Calculated properties

AlGa2As2P (space group Cm, no. 8) was studied in evGW0@PBEsol, where its theoretical VBM–CBM gap equals 1.92 eV. Within PET-OMAD-S (machine-learned potential), AlNbTiC (space group P-6m2, no. 187) is found to have a bulk modulus B of 146 GPa. In experiments on AlNbTiC (alloy, P63/mmc), the bulk modulus is 183 GPa (synchrotron XRD in diamond anvil cell). PbAgLa (space group P63mc, no. 186) was studied in rev-vdW-DF2, where its average volume per atom equals 28.0 Å³/atom. NbTiGe (space group P4/nmm, no. 129) was studied in DFT (PBEsol), where its density of electronic states g(E) within roughly 0.2 eV on either side of the Fermi level equals 0.624 states/eV per atom, its isotropic shear modulus μ (Hill approximation) equals 76.40 GPa, its E_Hill equals 199.3 GPa, its direction-averaged ω_p equals 4.142 eV, its basal-plane Drude plasma energy ħω_p equals 4.636 eV and its orientationally averaged ρλ figure of merit equals 12.46 10⁻¹⁶ Ω m². Y4Si3GeO14 (space group Pm, no. 6) was studied in r2SCAN meta-GGA, where its lowest ω_opt(Γ) (< 0 if imaginary) equals 105.7 1/cm, its mean electronic dielectric constant ε_∞ equals 3.164 and its polarization-averaged long-wavelength refractive index equals 1.779. Al3GaAsSb3 (space group Amm2, no. 38) (at a pressure of 4 GPa) was studied in N12, where its average volume per atom equals 25.5 Å³/atom. ZnCd2MgO4 (space group R3m, no. 160) was studied in M06-2X, where its theoretical VBM–CBM gap equals 4.44 eV. Within r2SCAN meta-GGA, Pt2ZnSi2 (space group C2/m, no. 12) is found to have a density of electronic states g(E) within roughly 0.2 eV on either side of the Fermi level of 0.262 states/eV per atom, a direction-averaged ω_p of 4.425 eV and an orientationally averaged ρλ figure of merit of 18.04 10⁻¹⁶ Ω m². Within r2SCAN meta-GGA, Sn5S2Se2Te (space group R3m, no. 160) (biaxially strained by -2.4% in the (10-10) plane) (remark: doubtful: the cell's symmetry or starting geometry may have kept it from a lower structure) is found to have a lattice parameter a of 4.244 Å, a crystallographic density D_x of 5.862 g/cc, a mean nearest-neighbour distance of 2.948 Å, a shortest Sn–X distance (X in the first shell) of 2.896 Å, a longest Sn bond length in the first coordination shell of 3.141 Å and a lattice strain perpendicular to the (10-10) planes of 1.236 %. Within r2SCAN+rVV10, GeTe (space group Cmc21, no. 36) is found to have a density of electronic states g(E) within roughly 0.2 eV on either side of the Fermi level of 0.190 states/eV per atom and a ⟨v_F⟩ of 5.558 10⁵ m/s. CdCN2 (space group I-4m2, no. 119) was studied in DFT (PBEsol), where its lowest ω_opt(Γ) (< 0 if imaginary) equals 124.3 1/cm, its mean electronic dielectric constant ε_∞ equals 3.484, its polarization-averaged long-wavelength refractive index equals 1.867 and its n_e − n_o equals 0.571. Within r2SCAN+SOC, Mo3Ta4Nb2 (space group P-3m1, no. 164) (in the unit cell of Nb2W4Mo3) is found to have a density of electronic states g(E) within roughly 0.2 eV on either side of the Fermi level of 0.852 states/eV per atom. Within rVV10, Ge2P2Te5 (space group P-3m1, no. 164) (in the unit cell of Ge2As2Te5) is found to have a lowest ω_opt(Γ) (< 0 if imaginary) of -123.7 1/cm. zinc-blende HgTe (uniaxial [111] strain of +1%) was studied in r2SCAN+rVV10, where its energy difference ΔE with respect to the unstrained lattice equals 0.534 meV per atom and its σ (uniaxial, tension positive) equals 0.508 GPa. Ir3Mg (space group Imm2, no. 44) (biaxially strained by -1.5% in the (001) plane) was studied in DFT (PBEsol), where its average volume per atom equals 14.0 Å³/atom. half-Heusler PtHfGe was studied in PET-OMAD-S (machine-learned potential), where its average volume per atom equals 19.0 Å³/atom. Sc3Sb2Se (space group Immm, no. 71) (uniaxial [100] strain of -2.4%) was studied in vdW-DF-cx, where its theoretical VBM–CBM gap equals 0.00 eV. AuPdTi (space group I4mm, no. 107) (biaxially strained by -0.5% in the (110) plane) was studied in r2SCAN meta-GGA, where its lowest ω_opt(Γ) (< 0 if imaginary) equals 129.8 1/cm. Within DFT (PBEsol), AuAg2Ti (space group I4/mmm, no. 139) is found to have a magnetic moment of 0.09 μB/atom. Ge6SiO8 (space group F-43m, no. 216) was studied in r2SCAN meta-GGA (remark: without LO-TO splitting), where its highest phonon wavenumber at q = 0 (without LO–TO splitting) equals 868 1/cm. Within MACE-MPA-0 (machine-learned potential), CoSn4 (space group Ccce) (remark: without LO-TO splitting) is found to have a highest phonon wavenumber at q = 0 (without LO–TO splitting) of 190 1/cm. Within HSE06 hybrid DFT, MgSc2CSn (space group P4/mmm, no. 123) is found to have a C33 of 187.1 GPa, a C44 of 85.17 GPa, a Voigt-Reuss-Hill Poisson ratio ν_VRH of 0.165, a longitudinal sound velocity v_l (polycrystalline) of 6.891 km s⁻¹, a S-wave velocity of the polycrystalline material of 4.366 km s⁻¹ and a θ_D^el of 545.4 K. Within BEEF-vdW, PtRh4Au4 (space group I4/mmm) is found to have an average volume per atom of 16.4 Å³/atom. Zn2SnPbTe4 (space group C2/m, no. 12) was studied in PET-MAD-S 1.6 (machine-learned potential), where its isotropic shear modulus μ (Hill approximation) equals 20.77 GPa, its E_Hill equals 54.20 GPa, its Voigt-Reuss-Hill Poisson ratio ν_VRH equals 0.305, its longitudinal sound velocity v_l (polycrystalline) equals 3.220 km s⁻¹, its S-wave velocity of the polycrystalline material equals 1.706 km s⁻¹ and its θ_D^el equals 186.7 K.